Formula; Space group; Case; expt.; Method; Result
SnZn4O5; Immm; -; -; MACE-MPA-0 (machine-learned potential); average volume per atom 11.4 A^3/atom
HfNiGe; P-62m; -; -; PET-OMat-S (machine-learned potential); "modulus of rigidity (Hill average) 60.73 GPa; Young's modulus (Voigt–Reuss–Hill average) 161.0 GPa; energy relative to the Pnma phase 55.62 meV per atom; Voigt-Reuss-Hill Poisson ratio ν_VRH 0.325; polycrystalline longitudinal sound velocity 4.593 km/s; isotropic aggregate V_S 2.338 km/s"
In4GaP3As2; Imm2; -; -; r²SCAN; calculated minimum vertical band gap 0.609 eV
Ti2MnIr2PdMg2; P-4m2; -; -; PET-OMat-S (machine-learned potential); average volume per atom 14.9 A^3/atom
YScO3; Pnma; -; -; SevenNet-0+D3(BJ) (machine-learned potential); average volume per atom 12.3 A^3/atom
Nb6V; R-3; +1.5% biaxial strain in the (0001) plane, other dimensions held; -; r²SCAN; "average nearest-neighbor distance 2.816 Å; minimum first-shell distance around Nb 2.815 Å; longest Nb–neighbour distance in the first coordination sphere 3.361 Å"
AgZnNbO4; I-4; -; -; DSH; calculated minimum vertical band gap 5.984 eV
Cs2RbKCd4Sb4; C2/m; at 2 GPa; -; PBEsol; average volume per atom 34.0 A^3/atom
CaCo2Ge2; I4/mmm; on the lattice of CaCo2Sn2; -; AM05; magnetization M 0.15 μB per atom
Cu2FeSnS4; Fmm2; -; Cu2FeSnS4 (P-42m): volume 19.84 Å³/atom (diffraction); PBEsol; average volume per atom 19.0 A^3/atom
Ru3Ni3Ge2Si2; Cm; -0.5% biaxial strain in the (010) plane; -; r²SCAN; "longest Ru–neighbour distance in the first coordination sphere 3.197 Å; strain perpendicular to the (010) plane 0.498 %"
Sc3FeGa3Ge2; P-62m; -1% biaxial strain in the (10-10) plane; -; r²SCAN; "c 3.920 Å; volumetric mass density 6.045 g/cc; average nearest-neighbor distance 2.569 Å; minimum first-shell distance around Ga 2.487 Å; longest Ga–neighbour distance in the first coordination sphere 2.685 Å; strain perpendicular to the (10-10) plane 0.679 %"